MnSn4 intermetallic (space group Fmmm) / PET-OMat-S (machine-learned potential) / bulk elastic modulus: 28 GPa
LaAgCuZn3 intermetallic (space group P-6m2) / GGA-PBEsol / bulk elastic modulus: 93 GPa
lutetium indium fluoride (LuInF4) (space group C2/c) / PET-MAD-S 1.6 (machine-learned potential) / bulk elastic modulus: 16 GPa
CdIn2SiAsP3 (space group Cm) / PET-OMAD-S (machine-learned potential) / bulk elastic modulus: 68 GPa
CoPdGe2Si2 (space group R-3m) / GGA-PBEsol / bulk elastic modulus: 141 GPa
lanthanum cobalt silicide (LaCo2Si) (space group R-3m) / MACE-MPA-0 (machine-learned potential) / bulk elastic modulus: 82 GPa
ZnGa2S2Te2 (space group C2) / HISS / bulk elastic modulus: 45 GPa
lutetium scandium nitride (LuSc2N) (space group R-3m) / GGA-PBEsol / bulk elastic modulus: 78 GPa
calcium silver silicide (Ca3Ag2Si) (space group P4/mmm) / MACE-MPA-0 (machine-learned potential) / bulk elastic modulus: 37 GPa
niobium phosphide (NbP) (space group I41md) / r²SCAN / bulk elastic modulus: 196 GPa; vs measured: bulk modulus = 207 GPa (synchrotron XRD in a diamond anvil cell)
titanium zinc germanide (Ti2ZnGe) (space group P4/mmm) / GGA-PBEsol / bulk elastic modulus: 133 GPa
Sc2CoIn (space group P4/mmm) / GGA-PBEsol / bulk elastic modulus: 83 GPa
Ti3Ir2Ga3 intermetallic (space group P-62m) / GGA-PBEsol / bulk elastic modulus: 164 GPa
Cd3HgZn2Te5Se (space group Cm) / GGA-PBEsol / bulk elastic modulus: 45 GPa
La3Sb2Te (space group P-3m1) / PET-OMat-S (machine-learned potential) / bulk elastic modulus: 52 GPa
titanium tantalum silicide (TiTa2Si2) (space group P4/mbm) / GGA-PBEsol / bulk elastic modulus: 205 GPa
Mg2Ag4Si2SeS7 (space group Pm) / r²SCAN / bulk elastic modulus: 58 GPa
ordered Zr0.5Hf0.5N (space group Pmmn) / r²SCAN / bulk elastic modulus: 274 GPa
NaGeO6I (space group P312) / GGA-PBEsol / bulk elastic modulus: 64 GPa
TlAlCl2F4 (space group C2/m) / GGA-PBEsol / bulk elastic modulus: 25 GPa
Nb2NiAl3 intermetallic (space group R-3m) / PET-OMat-S (machine-learned potential) / bulk elastic modulus: 151 GPa
vanadium niobium nitride (VNb5N6) (space group R32) / GGA-PBEsol / bulk elastic modulus: 337 GPa
Al2B2P3Sb (space group R3m) / PET-MAD-S 1.6 (machine-learned potential) / bulk elastic modulus: 98 GPa
magnesium silver platinum antimonide (Mg2AgPtSb2) (space group P-4m2) / r²SCAN / bulk elastic modulus: 80 GPa
CoCuSn4 intermetallic (space group P4/mmm) / HSE / bulk elastic modulus: 86 GPa
CdGa2SiO6 (space group P-3m1) / rVV10 / bulk elastic modulus: 81 GPa
NbRhSi (space group F-43m) / r²SCAN / bulk elastic modulus: 200 GPa
LaNaSeTe (space group R-3m) / SevenNet-l3i5 (machine-learned potential) / bulk elastic modulus: 36 GPa
hafnium zirconium oxide (Hf2Zr2O) (space group P4/mmm) / HSE / bulk elastic modulus: 137 GPa
CdSnSe2 (space group P4/mmm) / r²SCAN / bulk elastic modulus: 60 GPa
iron zinc silicide (Fe6ZnSi) (space group P4/mmm) / r²SCAN (remark: doubtful: it relaxed to a cell whose proportions differ from the given one's by over 8%) / bulk elastic modulus: 176 GPa
SrH2PbO2Cl2 (space group Cm) / GGA-PBEsol / bulk elastic modulus: 32 GPa